MACE-MPA-0 (machine-learned potential) gives MoHfCN (#156) a lowest optical phonon frequency at Γ (imaginary shown as negative) of 80.27 cm^-1.

DFT-PBEsol gives HgCdSSe (#156) (biaxially strained by -2% in the (0001) plane) a lowest optical phonon frequency at Γ (imaginary shown as negative) of 26.95 cm^-1.

DFT-PBE gives In2AlGaO6 (R3) (-3% biaxial strain in the (0001) plane, other dimensions held) a lowest optical phonon frequency at Γ (imaginary shown as negative) of 144.4 cm^-1, a direction-averaged optical dielectric constant of 4.275, a zero-frequency electronic refractive index (directional average) of 2.068 and a signed birefringence (n$_{ε}$ − n$_{ω}$) of -0.048.

r2SCAN+rVV10 predicts that boron nitride (#194) has a lowest optical phonon frequency at Γ (imaginary shown as negative) of 33.47 cm^-1.

PET-MAD-S 1.6 (machine-learned potential) predicts that CuLiFBr (#160) has a lowest optical phonon frequency at Γ (imaginary shown as negative) of 63.78 cm^-1.

PET-OMat-S (machine-learned potential) gives Al$_{2}$GaRu$_{2}$Pt (#65) a lowest optical phonon frequency at Γ (imaginary shown as negative) of 95.57 cm^-1.

GFN1-xTB (tight binding) predicts that ordered Ge$_{0.5}$Si$_{2.5}$N$_{4}$ (#6) has a lowest optical phonon frequency at Γ (imaginary shown as negative) of 123.8 cm^-1.

GFN1-xTB (tight binding) predicts that titanium disulphide (#164) (biaxially strained by +1% in the (0001) plane) (remark: doubtful: it relaxed to a cell whose proportions differ from the given one's by over 8%) has a lowest optical phonon frequency at Γ (imaginary shown as negative) of 218.3 cm^-1.

DFT-PBEsol predicts that cristobalite-type boron orthophosphate (#82) (biaxially strained by -1.6% in the (001) plane) has a lowest optical phonon frequency at Γ (imaginary shown as negative) of 231.7 cm^-1, a direction-averaged optical dielectric constant of 2.666, a zero-frequency electronic refractive index (directional average) of 1.633 and a signed birefringence (n$_{ε}$ − n$_{ω}$) of 0.015. In the lab, unstrained BPO4 (I-4) shows a size of the birefringence of 0.0052 (at 1014 nm). In the lab, unstrained BPO4 (high-cristobalite type, I-4) shows a refractive index of 1.597 (at 589 nm, mean index). In the lab, unstrained BPO4 (tetragonal I-4) shows an electronic permittivity of 2.7 (single crystal, in the basal plane, 300 K, FTIR reflectivity).

MACE-MPA-0+D3(BJ) (machine-learned potential) predicts that HgTe (F-43m) (+2.4% uniaxial strain along [001], other dimensions held) has a lowest optical phonon frequency at Γ (imaginary shown as negative) of 99.40 cm^-1.

PBE+D3(BJ) predicts that ordered W$_{0.5}$Mo$_{0.5}$S$_{2}$ (#6) (biaxially strained by -0.5% in the (001) plane) has a lowest optical phonon frequency at Γ (imaginary shown as negative) of 150.6 cm^-1, a direction-averaged optical dielectric constant of 12.31 and a zero-frequency electronic refractive index (directional average) of 3.509.

DFT-PBEsol gives GaAlN2 (P3m1) (-1% uniaxial strain along [1-100]) a lowest optical phonon frequency at Γ (imaginary shown as negative) of 178.9 cm^-1.

DFT-PBEsol predicts that zinc-blende gallium monophosphide (uniaxial ε_[110] = +2%, ε$_{⊥}$ = 0) has a lowest optical phonon frequency at Γ (imaginary shown as negative) of 344.0 cm^-1.

DFT-PBEsol gives SnCa$_{6}$GeO$_{2}$ (#123) a lowest optical phonon frequency at Γ (imaginary shown as negative) of 53.35 cm^-1.

PET-OMat-S (machine-learned potential) gives CuBa$_{2}$Se$_{3}$ (#174) a lowest optical phonon frequency at Γ (imaginary shown as negative) of 16.24 cm^-1.

DFT-PBEsol predicts that ferroelectric lithium metaniobate (#161) has a lowest optical phonon frequency at Γ (imaginary shown as negative) of 149.1 cm^-1.

DFT-PBEsol gives HfO2 (P42/nmc) (+1% biaxial strain in the (110) plane) a lowest optical phonon frequency at Γ (imaginary shown as negative) of 66.57 cm^-1.

DFT-PBE predicts that ordered Si$_{2.25}$Ge$_{0.75}$N$_{4}$ (#1) has a lowest optical phonon frequency at Γ (imaginary shown as negative) of 151.5 cm^-1, a direction-averaged optical dielectric constant of 4.514 and a zero-frequency electronic refractive index (directional average) of 2.125.

DFT-PBE predicts that SnGeC14 (P-4m2) (+1% biaxial strain in the (001) plane, other dimensions held) has a lowest optical phonon frequency at Γ (imaginary shown as negative) of 218.4 cm^-1 and a direction-averaged optical dielectric constant of 7.174.

DFT-PBEsol gives GaSb (P4/mmm) (at 3 GPa) a lowest optical phonon frequency at Γ (imaginary shown as negative) of 49.78 cm^-1.

DFT-PBE gives V$_{2}$TaC$_{3}$ (#187) a lowest optical phonon frequency at Γ (imaginary shown as negative) of 94.35 cm^-1.

PET-OMat-S (machine-learned potential) gives ordered HgSe$_{0.8}$Te$_{0.2}$ (#119) a lowest optical phonon frequency at Γ (imaginary shown as negative) of 19.91 cm^-1.

DFT-PBEsol predicts that 2H-aluminum monophosphide has a lowest optical phonon frequency at Γ (imaginary shown as negative) of 99.10 cm^-1.

MACE-MPA-0 (machine-learned potential) predicts that In2NP (P-4m2) (on the lattice of In2NAs) has a lowest optical phonon frequency at Γ (imaginary shown as negative) of 79.66 cm^-1.